| Crystal | Symmetry | Functional | Result | measured |
|---|---|---|---|---|
| Al3As2Sb | P3m1 | PBE | C13 30.24 GPa; C33 121.9 GPa; C44 31.00 GPa; ν$_{H}$ 0.254; Vickers hardness H$_{V}$ from an empirical formula 5.305 GPa; longitudinal sound velocity v$_{l}$ (polycrystalline) 5.295 km/s | - |
| Cd3Be3SSe5 | P3m1 | PBEsol | C13 41.27 GPa; C33 147.4 GPa; C44 17.82 GPa; ν$_{H}$ 0.331; longitudinal sound velocity v$_{l}$ (polycrystalline) 4.288 km/s; transverse sound velocity v$_{t}$ of the polycrystalline aggregate 2.155 km/s | - |
| α-Ti | No. 194 | PBE | C13 75.25 GPa; C33 189.5 GPa; C44 43.47 GPa | C13 69 GPa (hcp), C33 181 GPa (hcp alpha, single crystal, ultrasonic), C44 46.7 GPa (hexagonal, single crystal, 293 K) |
| K$_{5}$Cl$_{4}$I | No. 166 | vdW-DF-cx | C13 12.75 GPa; C33 22.50 GPa; C44 14.35 GPa; ν$_{H}$ 0.266; longitudinal sound velocity v$_{l}$ (polycrystalline) 3.512 km/s; transverse sound velocity v$_{t}$ of the polycrystalline aggregate 1.982 km/s | - |